| Crystal | Symmetry | Case | Functional | Remark | Result | measured |
|---|---|---|---|---|---|---|
| trirutile Li2TiF6 | - | +2.4% equibiaxial strain in (100), other strain components zero | HSE12 | - | theoretical bandgap energy 7.33 eV | - |
| C6H16O14 | No. 2 | at 4 GPa | r²SCAN+D3(BJ) | - | V/N 6.5 A^3/atom | C6H16O14 (P-1) at ambient pressure: volume 7.50 Å³/atom (295 K, diffraction) |
| Ag3CrF7 | Cm | on the lattice of Ag3TiF7 | r2SCAN | - | electronic density of states near the Fermi level (within about 0.4 eV) 0.436 states/eV per atom; electron spin polarization in an energy window around E_F 65.38 %; maximum local spin moment 2.317 μB | - |
| LiS | No. 194 | biaxial ε_∥ = +3%, (0001) plane | HSE06 | - | electron effective mass 0.65 m_e | - |
| V2Ru3Ir3 | No. 166 | [0001]–[11-20] shear strain: +1.8% | PBEsol+SOC | - | theoretical bandgap energy 0.00 eV | - |
| MnInAl2 | No. 139 | - | PBEsol | - | V/N 15.6 A^3/atom | - |
| Hg3STe2 | No. 44 | lattice fixed to that of Cd3STe2 | LAK | - | theoretical bandgap energy 0.00 eV | - |
| ScNi2Si3 | No. 139 | +1% uniaxial deformation along [100] | PBEsol+DMFT | - | largest local d moment surviving at long times in the paramagnet 0.082 μB; largest instantaneous d-shell moment m_inst 0.985 μB; m*/m_band 1.096 | - |
| Mg2Be3Se4Te | Imm2 | - | MACE-MPA-0 (machine-learned potential) | - | E_f -0.83 eV/atom | - |
| Mn6NiBi2 | No. 189 | - | optB88-vdW | - | theoretical bandgap energy 0.00 eV | - |
| ScBiS3 | No. 2 | - | PBEsol | - | V/N 24.1 A^3/atom | - |
| LiScRhPt | No. 216 | - | LAK | - | electronic density of states near the Fermi level (within about 0.2 eV) 0.332 states/eV per atom; mean Fermi velocity ⟨v_F⟩ 8.022 10⁵ m/s | - |
| FePtF6 | No. 163 | FM spin arrangement | rev-vdW-DF2 | doubtful: it includes the strain energy of another functional's geometry | E_f -1.68 eV/atom | - |
| MnNi8Cu2 | No. 12 | - | PBEsol | - | net spin moment 0.64 μB per atom | - |
| CdI2-type SnSe2 | - | +1.5% equibiaxial strain in (10-10), other strain components zero | LDA | - | electron effective mass 0.37 m_e | SnSe2 (P-3m1): electron mass 0.4 m_e (single crystal, effective mass, n-type, uncertainty 0.2) |
| C5H4F2OS2 | No. 15 | - | HSE06+D3(BJ) | - | V/N 13.2 A^3/atom | - |
| Ti15Ru | Pm-3m | - | PBEsol+DMFT | - | largest local d moment surviving at long times in the paramagnet 0.360 μB; largest instantaneous d-shell moment m_inst 1.734 μB; m*/m_band 1.249 | - |
| NbPt3S3Se5 | P3m1 | +2.25% uniaxial strain along [0001], other dimensions held | HSE06+D3(BJ) | - | theoretical bandgap energy 0.00 eV | - |
| TiMoPtSi3 | No. 38 | - | LDA | - | electronic density of states near the Fermi level (within about 0.2 eV) 0.586 states/eV per atom | - |
| α-HgS | - | at 2 GPa | HSE06+D3 | doubtful: two programs disagree under rev-vdW-DF2 | theoretical bandgap energy 2.07 eV | HgS (P3121) at ambient pressure: band gap 2.0 eV (red form) |
| Sn5STe4 | Imm2 | - | PBEsol | - | V/N 30.1 A^3/atom | - |
| CrInTe4 | No. 10 | -3% uniaxial deformation along [010] | HSE06 | doubtful: it relaxed to a cell whose proportions differ from the given one's by over 8% | theoretical bandgap energy 0.00 eV | - |
| Ga2Se2Te | No. 109 | biaxial ε_∥ = -1%, (100) plane | MACE-MPA-0 (machine-learned potential) | - | V/N 29.6 A^3/atom | unstrained Ga2Se2Te (I41md): volume 28.26 Å³/atom (diffraction) |
| CaZn2O3 | No. 119 | - | PBEsol | - | bulk modulus 117 GPa | - |
| BaMnO3 | P-3m1 | - | r2SCAN | not the ground state | D_calc 6.372 g/cm³; mean NN distance 2.097 angstrom; cell length a 5.612 angstrom; unit-cell parameter c 11.48 angstrom; average distance from the Mn site to its 6 nearest neighbors 1.928 angstrom | BaMnO3 (β, hexagonal, P63/mmc): density 6.11 g/cm³ (X-ray density) |
| PdNiGe2 | P21/m | at 12 GPa | HSE06 | - | V/N 13.6 A^3/atom | - |
| ZnNi5 | No. 65 | lattice fixed to that of MgNi5 | rVV10 | - | electronic density of states near the Fermi level (within about 0.2 eV) 1.310 states/eV per atom; electron spin polarization in an energy window around E_F -62.26 %; maximum local spin moment 0.476 μB; magneto-crystalline anisotropy energy per atom (positive values indicate an easy axis) -0.010 meV/atom; magnetocrystalline anisotropy energy density (positive for an easy axis) -0.139 MJ/m³; atomic orbital magnetic moment (most magnetic element) 0.040 μB | - |
| C18H10I2N2 | No. 14 | - | rVV10 | doubtful: two programs disagree under rVV10 | electron effective mass 3.32 m_e | - |
| Fe3Co3Pd2 | No. 99 | - | MACE-MPA-0 (machine-learned potential) | without LO-TO splitting | highest Γ-point phonon frequency 246 1/cm | - |
| ordered Mo0.5W0.5Te2 | No. 187 | - | rev-vdW-DF2 | - | V/N 25.4 A^3/atom | - |
| Pd7Ni2Sn2Sb | No. 164 | - | r2SCAN | - | theoretical bandgap energy 0.00 eV | - |
| C8H4As2 | No. 14 | - | LDA | - | hole eff. mass (directional harmonic avg.) 1.703 m_e | - |